First-principles data

optB86b-vdW gives wakefieldite (YVO₄) a ΔHf of -3.21 eV atom⁻¹.
r²SCANh gives half-Heusler TiNiSn in F-43m a volume per atom of 17.0 Å³/atom. Experiment gives it a volume of 17.47 Å³/atom (diffraction).
DFT-r2SCAN gives B4 ZnO a cohesive energy of 3.77 eV atom⁻¹. As measured, it has a cohesive energy of 174 kcal/mol.
revTPSS predicts that scheelite-type BaWO4 in I41/a has a ΔHf of -2.61 eV atom⁻¹. In experiments on it, the formation enthalpy is -407.7 kcal/mol (298 K).
r²SCANh predicts that matlockite-type BaClF in P4/nmm has a volume per atom of 23.4 Å³/atom. As measured, it has a volume of 23.25 Å³/atom (diffraction).
DFT-PBEsol gives Ba₆SbB₃S₁₂ in P2₁/c, No. 14 a ΔHf of -1.45 eV atom⁻¹.
vdW-DF3-opt2 gives cubic Hf₃N₄ a c33 of 458 GPa, a c44 of 138 GPa and a c66 of 138 GPa.
rev-vdW-DF2 gives A15 V3Sn in Pm-3n a lattice parameter a of 4.930 Å. Experiment gives it a = 4.94 Å (cubic).